Computed values

DFT (LDA) predicts that InBBi<sub>2</sub> (R3m, No. 160) has a density of states within about 0.2 eV of the Fermi energy of 0.485 states/eV per atom and a Fermi velocity averaged over the Fermi surface of 6.939 10⁵ m/s.

SevenNet-0 (machine-learned potential) gives Sr<sub>2</sub>CaMoO<sub>6</sub> (Fm-3m, No. 225) (remark: without LO-TO splitting) a top zone-centre optical mode of 814 cm⁻¹.

DFT (PBEsol) gives LuBr<sub>2</sub> (Fm-3m, No. 225) a formation energy per atom of -1.37 eV per atom.

DFT (PBEsol) gives SnSiO4 (P21) (-1% biaxial strain in the (010) plane) an average electron effective mass of 0.52 mₑ.

DFT (PBE) gives MgPb<sub>4</sub>S<sub>3</sub>Se<sub>2</sub> (Cm, No. 8) (sheared by +3% between the [001] and [010] axes) an average electron effective mass of 0.22 mₑ.

MACE-MPA-0 (machine-learned potential) predicts that Mn<sub>6</sub>ZnSnC<sub>2</sub> (P4/mmm, No. 123) has a formation energy per atom of -0.09 eV per atom.

DFT (PBE) predicts that SnSi<sub>2</sub>Ge<sub>3</sub> (Imm2, No. 44) ((001) biaxial strain, ε = -2.4%) has a frequency of the lowest Γ-point optical mode (negative values denote imaginary frequencies) of 59.96 cm⁻¹.

DFT (PBEsol) gives NbAl (Cmmm, No. 65) a frequency of the lowest Γ-point optical mode (negative values denote imaginary frequencies) of 171.1 cm⁻¹.

DFT (r2SCAN) predicts that BaCaHf<sub>2</sub>O<sub>6</sub> (P4/mmm, No. 123) (remark: doubtful: it includes the strain energy of another functional's geometry) has a formation energy per atom of -3.65 eV per atom.

MACE-MPA-0 (machine-learned potential) gives FeNiB (Fmmm, No. 69) (-3% equibiaxial strain in (010), other strain components zero) an energy difference ΔE with respect to the unstrained lattice of 28.27 meV/atom and an avg. in-plane stress (+ = tension) of -18.21 GPa.

GW (G0W0 from LDA) predicts that KTaO3 (Pm-3m) (+1.6% biaxial strain in the (001) plane, other dimensions held) has a theoretical direct gap E<sub>g</sub>,dir of 4.169 eV. Experiment gives unstrained KTaO3 (Pm-3m) a smallest direct gap of 4.15 eV (295 K, spectroscopic ellipsometry).

vdW-DF-C09 gives ZrTiGe<sub>2</sub> (Cmmm, No. 65) a formation energy per atom of -0.60 eV per atom.

DFT (PBE) gives PbZn<sub>2</sub>PAs (P4mm, No. 99) (remark: doubtful: the gap is so narrow that the bands may be crossed or inverted) a theoretical band-gap energy of 0.06 eV.

hybrid DFT (HSE06) predicts that KF (Fm-3m) (-1% uniaxial strain along [001]) has a theoretical band-gap energy of 8.30 eV. In the lab, unstrained KF (Fm-3m) shows a band gap of 10.8 eV.

DFT (PBEsol) gives defect chalcopyrite HgGa<sub>2</sub>S<sub>4</sub> (-1% [001] uniaxial strain) an average electron effective mass of 0.19 mₑ.

DFT (r2SCAN) gives a sheet of SnIn2Se4 (remark: doubtful) a WF of 5.41 eV.

DFT (PBE) predicts that Nb<sub>2</sub>CO (P-6m2, No. 187) (pressurized to 15 GPa) has a mean atomic volume of 10.8 Å3/atom.

DFT (PBE) gives Ti<sub>8</sub>C<sub>5</sub> (R-3m, No. 166) (-0.75% [0001] uniaxial strain) an a of 6.143 angstrom, a cell length c of 14.76 angstrom, a volumetric mass density of 4.574 g/cc, a mean nearest-neighbour (NN) spacing of 2.114 angstrom, a minimum first-shell distance around Ti of 2.103 angstrom and a distance from Ti to its farthest first-shell neighbor of 2.165 angstrom. Measurements on unstrained Ti8C5 (trigonal ordered, R-3m) find a = 6.115, c = 14.9 Å.

DFT (r2SCAN) predicts that RhCu (P-6m2, No. 187) has a formation energy per atom of 0.09 eV per atom.

DFT (PBEsol) predicts that CdTiH<sub>3</sub>F<sub>3</sub> (Pmmm, No. 47) (-1.2% [010] uniaxial strain) has a net spin moment of 0.05 Bohr magnetons per atom.

DFT (PBEsol) gives Zn2InAlO5 (P63/mmc) (+1% biaxial strain in the (0001) plane) a frequency of the lowest Γ-point optical mode (negative values denote imaginary frequencies) of 39.19 cm⁻¹, a ⟨ε<sub>∞</sub>⟩ of 4.272, a long-wavelength refractive index n<sub>∞</sub> averaged over polarisation directions of 2.067 and a signed birefringence (n<sub>ε</sub> − n<sub>ω</sub>) of -0.038.

DFT (PBEsol) predicts that löllingite-type RuAs<sub>2</sub> (pressurized to 4 GPa) has a distance from Ru to its farthest first-shell neighbor of 2.453 angstrom and a volumetric change of -2.239 %.

DFT (PBEsol) gives Sr<sub>2</sub>AlBiO<sub>6</sub> (Fm-3m, No. 225) a mean atomic volume of 12.5 Å3/atom.

DFT (PBE) predicts that AlIn3O6 (R3) has an a of 5.392 angstrom, a cell length c of 14.26 angstrom, a volumetric mass density of 6.485 g/cc, a mean nearest-neighbour (NN) spacing of 2.017 angstrom, a minimum first-shell distance around O of 1.935 angstrom and a distance from O to its farthest first-shell neighbor of 2.309 angstrom.

DFT (PBEsol) gives TaNb3O8 (Cmmm) an a of 6.959 angstrom, a lattice parameter b of 6.967 angstrom, a cell length c of 5.773 angstrom, a volumetric mass density of 6.973 g/cc, a mean nearest-neighbour (NN) spacing of 2.012 angstrom and a minimum first-shell distance around Nb of 2.004 angstrom.

DFT (PBEsol) gives Pb<sub>3</sub>SnTi<sub>2</sub>O<sub>9</sub> (P4/mmm, No. 123) a mean atomic volume of 12.9 Å3/atom.

DFT (PBE) gives Hf<sub>3</sub>ZrSi<sub>4</sub>S<sub>4</sub> (I4mm, No. 107) an a of 4.993 angstrom, a cell length c of 16.24 angstrom, a volumetric mass density of 7.114 g/cc, a mean nearest-neighbour (NN) spacing of 2.603 angstrom, a minimum first-shell distance around S of 2.653 angstrom and a distance from S to its farthest first-shell neighbor of 3.177 angstrom.

DFT (PBEsol) gives Al<sub>2</sub>TaNbS<sub>8</sub> (C2, No. 5) ((001) biaxial strain, ε = +3%) (remark: doubtful) a hole conductivity effective mass (directional harmonic mean) of 1.127 mₑ.

DFT (PBEsol) gives Sc<sub>2</sub>CaS<sub>4</sub> (Fd-3m, No. 227) (remark: doubtful) a hole conductivity effective mass (directional harmonic mean) of 0.901 mₑ.

DFT (PBEsol) predicts that a 2D sheet of HfS<sub>3</sub> (both in-plane lattice constants changed by +1.6%) has an energy difference ΔE with respect to the unstrained lattice of 4.457 meV/atom and a mean normal membrane stress (tension positive) of 2.051 N/m.

hybrid DFT (HSE06) gives BaCaHfZrO<sub>6</sub> (I-4, No. 82) a theoretical direct gap E<sub>g</sub>,dir of 5.450 eV.

rSCAN predicts that TaNbTiN<sub>3</sub> (P-6, No. 174) has a density of states within about 0.4 eV of the Fermi energy of 0.247 states/eV per atom.